crystal, space group, system, functional, remark, result, expt.
tetragonal HfTi2N3, I4/mmm, -, r²SCAN, -, bulk modulus 278 GPa, -
triclinic KBa15Sr7GdAs16, P1, (01-1) surface plane, r²SCAN, perhaps lowered by a distortion, surface energy σ 0.47 J/m², -
triclinic Li2CaMgAl2N4, P-1, (100) surface plane, r²SCAN, -, ionization energy 2.04 eV, -
rhombohedral NaDySe2, R-3m, -, r2SCAN+rVV10, 4f levels left out, computed band gap Eg 2.17 eV, -
rhombohedral CsNbWN4, R-3m, -, HSE, -, computed band gap Eg 2.57 eV, -
triclinic CuWO4, -, -, r2SCAN+U+rVV10, -, largest atomic magnetic moment 0.68 μB; saturation magnetization 0.00 T; min(E_non-FM) − EFM -14 meV per magnetic atom, ordered moment 0.67 μB (for Cu)
Heusler TmAu2In, Fm-3m, -, r²SCAN, -, crystal density 13.83 g/cc; energy relative to competing phases -3 meV/atom; Fermi-level density of states 0.39 per eV per atom, -
TlMg4Te30O65, P1, -, r²SCAN, -, E_form -1.22 eV per atom, -
tetragonal Co2TaAl, P4/mmm, (111) surface plane, r²SCAN, -, surface energy σ 2.42 J/m², -
monoclinic V3(PO4)2, P2_1/c, -, r2SCAN+U, -, crystal density 3.78 g/cc; energy relative to competing phases 22 meV/atom, -
monoclinic Cu12Cd6ThGe5Te24, C2, -, HSEsol, -, crystal density 6.18 g/cc; energy relative to competing phases 46 meV/atom, -
Sc2InSe, P63/mmc, (10-10) surface, the study of adsorption in HSE06 (starting from r2SCAN's structures), -, adsorption energy E_ads of O at the HSE06 level -1.88 eV, -
PdScO2, R-3m, (01-12) surface, r²SCAN, -, workfunction 4.55 eV, -
tetragonal Tl4SeCl2, I-42d, (101) surface plane, r2SCAN+rVV10, -, surface energy σ 0.26 J/m², -
CoCuIn2Sn4, C2/m, "(001) surface, no spin", r²SCAN, -, surface energy σ 0.63 J/m², -
orthorhombic KMgZrF7, Cmcm, -, HSE, -, computed band gap Eg 8.38 eV, -